First-principles data

TiVO$_{4}$ [I$\bar{4}$m2] (+1.5% biaxial strain in the (001) plane) was studied in PET-OMat-S (machine-learned potential), where its average volume per atom equals 11.7 Å3/atom.
CdHg3S4 [R3m] (-2.4% uniaxial strain along [11-20]) was studied in DFT (PBEsol), where its average volume per atom equals 25.2 Å3/atom.
Within SevenNet-l3i5 (machine-learned potential), manganese germanium nitride (MnGeN$_{2}$) [P6$_{3}$/mmc] is found to have an average volume per atom of 11.2 Å3/atom.
Na$_{3}$Ba$_{3}$P$_{2}$Bi [P$\bar{6}$2m] (at 3 GPa) was studied in TPSSh, where its average volume per atom equals 28.6 Å3/atom.
HfZrVN2 [Cm] was studied in SOGGA, where its average volume per atom equals 12.4 Å3/atom.
Co$_{6}$Cu [C2/m] was studied in DFT (PBEsol), where its average volume per atom equals 10.6 Å3/atom.
LiNbRhTl [F-43m] was studied in r2SCAN0, where its average volume per atom equals 15.7 Å3/atom.
RbCl$_{3}$ [R$\bar{3}$m] was studied in vdW-DF-cx, where its average volume per atom equals 42.5 Å3/atom.
LiAgC2 [P-6m2] was studied in r2SCAN meta-GGA, where its average volume per atom equals 16.3 Å3/atom.
In experiments on unstrained RhSb2 (P21/c), the volume is 21.58 Å³/atom (diffraction). arsenopyrite-type rhodium diantimonide (+1.2% uniaxial strain along [100]) was studied in N12, where its average volume per atom equals 21.3 Å3/atom.
Measurements on C26H28N4O2 (P21/c) at ambient pressure find a volume of 9.32 Å³/atom (243 K, diffraction). C$_{26}$H$_{28}$N$_{4}$O$_{2}$ [P2$_{1}$/c] (at 0.5 GPa) was studied in HSE06+D3(BJ) (remark: doubtful: the cell isn't fully relaxed), where its average volume per atom equals 8.7 Å3/atom.
In experiments on C34H42N6NiS4 (P-1) at ambient pressure, the volume is 10.96 Å³/atom (296 K, diffraction). C$_{34}$H$_{42}$N$_{6}$NiS$_{4}$ [P$\bar{1}$] (at 1 GPa) was studied in rVV10 (remark: doubtful: the cell isn't fully relaxed), where its average volume per atom equals 9.3 Å3/atom.
Within DFT (PBEsol), BeZn$_{2}$SeTe$_{2}$ [P3m1] is found to have an average volume per atom of 24.1 Å3/atom.
Within DFT (PBEsol), WRu3 [Imm2] is found to have an average volume per atom of 13.9 Å3/atom.
Sc3Pt2Ag [P4/mmm] was studied in mBEEF, where its average volume per atom equals 18.4 Å3/atom.
Within DFT (PBEsol), LiFeBr$_{2}$I$_{2}$ [C2] is found to have an average volume per atom of 33.6 Å3/atom.
C$_{18}$H$_{10}$O$_{2}$ [P2$_{1}$/c] was studied in rVV10, where its average volume per atom equals 9.7 Å3/atom.
Within r2SCAN meta-GGA, RhCu$_{4}$Al$_{5}$ [C2/m] (+4.5% biaxial strain in the (010) plane) is found to have an average volume per atom of 14.7 Å3/atom.
Within MACE-MPA-0 (machine-learned potential), MgNb$_{2}$O$_{5}$ [Cmcm] is found to have an average volume per atom of 12.6 Å3/atom.
Within r2SCAN+D3(BJ), NbSn$_{2}$S$_{2}$Se$_{4}$ [P3m1] (+1.2% biaxial strain in the (0001) plane) is found to have an average volume per atom of 24.1 Å3/atom.
Within PET-MAD-S 1.6 (machine-learned potential), AgSn [R$\bar{3}$m] is found to have an average volume per atom of 21.8 Å3/atom.
Within DFT (PBEsol), Hg$_{3}$S$_{2}$Se [P6$_{3}$mc] (at 2 GPa) is found to have an average volume per atom of 25.9 Å3/atom.
LiAgCrO$_{4}$ [I$\bar{4}$] (+1.2% uniaxial strain along [001]) was studied in DFT (PBEsol), where its average volume per atom equals 14.3 Å3/atom.
Within DFT (PBEsol), Ti$_{3}$Zr$_{3}$VBi$_{2}$ [P$\bar{6}$2m] is found to have an average volume per atom of 20.2 Å3/atom.
MgHfN$_{2}$ [P3m1] (-1.5% biaxial strain in the (11-20) plane) was studied in DFT (PBEsol), where its average volume per atom equals 12.1 Å3/atom.
In the lab, unstrained AgBi2S3Cl (P21/m) shows a volume of 23.39 Å³/atom (diffraction). AgBi$_{2}$S$_{3}$Cl [P2$_{1}$/m] (-1% biaxial strain in the (001) plane) was studied in PET-OMAD-S (machine-learned potential), where its average volume per atom equals 22.4 Å3/atom.
Within SevenNet-l3i5 (machine-learned potential), TaMoRh$_{2}$ [P4/mmm] (at 7.5 GPa) is found to have an average volume per atom of 15.1 Å3/atom.
Experimentally, unstrained CaGa4O7 (C2/c) has a volume of 13.36 Å³/atom (diffraction). Within GFN1-xTB (tight binding), CaGa$_{4}$O$_{7}$ [C2/c] (+1% uniaxial strain along [010]) is found to have an average volume per atom of 13.3 Å3/atom.
Within DFT (PBEsol), Cu$_{2}$HgSnS$_{4}$ [Aem2] is found to have an average volume per atom of 21.1 Å3/atom.
TiFeGe [P63/mmc] was studied in MACE-MPA-0 (machine-learned potential), where its average volume per atom equals 13.7 Å3/atom.
Experimentally, MgSiO3 (Pbca) at ambient pressure has a volume of 10.39 Å³/atom (diffraction). Within DFT (PBEsol), MgSiO3 post-perovskite [Cmcm] (at 4.5 GPa) is found to have an average volume per atom of 8.1 Å3/atom.
Mn$_{2}$FeCoC$_{4}$ [I$\bar{4}$] (-2.4% uniaxial strain along [001]) was studied in HSE06 hybrid DFT (remark: doubtful), where its average volume per atom equals 10.2 Å3/atom.